Calculated properties

formula & symmetry & method & remark & magnetic moment [Bohr magnetons per atom] & experiment \\
\hline
Mo2Si2O7 & No. 14 & r2SCAN+U & - & 0.00 & - \\
MnCo3 intermetallic & No. 123 & r2SCAN & - & 2.26 & Co0.75Mn0.25 (alloy, Fm-3m): saturation moment per atom = 0.5 μB (magnetisation) \\
V2ZnSn2 & I4/mmm & r2SCAN & - & 0.00 & - \\
Ni11Sb & P4/nmm & r2SCAN & the magnetic order is undecided & 0.61 & - \\